DFT results

Nb5N6 (P63/mcm), -0.5% biaxial strain parallel to (10-10) by DFT-PBE → near-Fermi-level density of states (DOS, window half-width ≈ 0.4 eV) 0.291 states/eV per atom, total energy per atom referenced to zero strain 1.037 meV atom⁻¹, mean in-plane normal stress in the tension-positive convention -2.780 GPa
AuCo2Li3O6 (C2/m) by LDA+U (remark: doubtful) → near-Fermi-level density of states (DOS, window half-width ≈ 0.4 eV) 0.401 states/eV per atom
WSeTe (Pm) by PBE+D3(BJ) → near-Fermi-level density of states (DOS, window half-width ≈ 0.4 eV) 0.297 states/eV per atom
SnCu2O4 (Fd-3m) by DFT (LDA) → near-Fermi-level density of states (DOS, window half-width ≈ 0.4 eV) 0.862 states/eV per atom, largest atomic spin magnetic moment 0.000 μB
Mo3TaS5Te3 (Pm), -1.2% biaxial strain parallel to (001) by optB88-vdW → near-Fermi-level density of states (DOS, window half-width ≈ 0.4 eV) 0.294 states/eV per atom
tetragonal dimanganese antimonide (P4/nmm) by DFT-PBEsol → near-Fermi-level density of states (DOS, window half-width ≈ 0.4 eV) 0.901 states/eV per atom, largest atomic spin magnetic moment 3.240 μB [expt.: ordered moment 3.87 μB (single crystal, for Mn, single-crystal neutron diffraction extrapolated to 0 K)]
PtTaSe4 (C2/c), uniaxial strain ε = +1.5% along [010] by LAK → near-Fermi-level density of states (DOS, window half-width ≈ 0.4 eV) 0.483 states/eV per atom
Ni6Pt5Mn (P4/mmm) by WC → near-Fermi-level density of states (DOS, window half-width ≈ 0.4 eV) 1.448 states/eV per atom, spin polarization around the Fermi energy -20.52 %, largest atomic spin magnetic moment 3.236 μB
Pt2MoTaSe8 (P-6m2), uniaxial strain ε = -0.8% along [1-100] by DFT (LDA) → near-Fermi-level density of states (DOS, window half-width ≈ 0.4 eV) 0.537 states/eV per atom
MoTiN2 (P3m1), -1.5% biaxial strain parallel to (10-10) by WC → near-Fermi-level density of states (DOS, window half-width ≈ 0.4 eV) 0.400 states/eV per atom
Ta4Ru2C3N3 (P-62m), +1.5% biaxial strain in the (10-10) plane by DFT-PBEsol (remark: doubtful) → near-Fermi-level density of states (DOS, window half-width ≈ 0.4 eV) 0.557 states/eV per atom
ZrTiH2 (Pm) by MS2 → near-Fermi-level density of states (DOS, window half-width ≈ 0.4 eV) 0.562 states/eV per atom
Rh3Ir3HfAs4 (Amm2), +2% biaxial strain parallel to (100) by rev-vdW-DF2 → near-Fermi-level density of states (DOS, window half-width ≈ 0.4 eV) 0.508 states/eV per atom, total energy per atom referenced to zero strain 5.705 meV atom⁻¹, mean in-plane normal stress in the tension-positive convention 2.484 GPa
PdFe2Ru (P4/mmm) by DFT-r2SCAN (remark: doubtful) → near-Fermi-level density of states (DOS, window half-width ≈ 0.4 eV) 0.556 states/eV per atom, largest atomic spin magnetic moment 3.455 μB
As (arsenic), freestanding sheet by DFT (LDA) → near-Fermi-level density of states (DOS, window half-width ≈ 0.4 eV) 0.110 states/eV per atom, average in-plane Young's modulus of the sheet 45.53 N/m
VSi5C6 (P3m1) by DFT-r2SCAN → near-Fermi-level density of states (DOS, window half-width ≈ 0.4 eV) 0.124 states/eV per atom, spin polarization around the Fermi energy 67.99 %, largest atomic spin magnetic moment 0.900 μB
MoTa5C3N3 (P3m1), uniaxial strain ε = -2% along [11-20] by DFT-PBEsol → near-Fermi-level density of states (DOS, window half-width ≈ 0.4 eV) 0.334 states/eV per atom, total energy per atom referenced to zero strain 7.990 meV atom⁻¹, uniaxial stress (tension positive) -11.66 GPa
Ta5Nb5Si6 (I-4), +0.8% biaxial strain in the (001) plane by DFT-PBE → near-Fermi-level density of states (DOS, window half-width ≈ 0.4 eV) 0.403 states/eV per atom, total energy per atom referenced to zero strain 2.426 meV atom⁻¹, mean in-plane normal stress in the tension-positive convention 3.141 GPa
Cd13K (Fm-3c) by DFT (LDA) → near-Fermi-level density of states (DOS, window half-width ≈ 0.4 eV) 0.240 states/eV per atom
Sr2Zr2Ni3O8 (I4/mmm) by DFT-PBEsol → near-Fermi-level density of states (DOS, window half-width ≈ 0.4 eV) 0.508 states/eV per atom
Ti3HfSi4 (P21/m), ordered, space group P21/m, 30% unlike pairs by DFT-r2SCAN → near-Fermi-level density of states (DOS, window half-width ≈ 0.4 eV) 0.354 states/eV per atom, energy relative to the Pm ordering 3.057 meV atom⁻¹
FeIn2S4 (Fd-3m) by DFT-PBEsol → near-Fermi-level density of states (DOS, window half-width ≈ 0.4 eV) 0.380 states/eV per atom, spin polarization around the Fermi energy -91.38 %, shear modulus (VRH average) 32.77 GPa, VRH-averaged elastic modulus E 86.49 GPa, stiffness matrix element C11 113.5 GPa, stiffness matrix element C12 63.04 GPa
W3MoGeSi7 (Pm) by vdW-DF-cx → near-Fermi-level density of states (DOS, window half-width ≈ 0.4 eV) 0.136 states/eV per atom
Ti7ZrSi8 (Pmmm), uniaxial strain ε = +1% along [100] by DFT-PBEsol → near-Fermi-level density of states (DOS, window half-width ≈ 0.4 eV) 0.575 states/eV per atom, uniaxial stress (tension positive) 1.207 GPa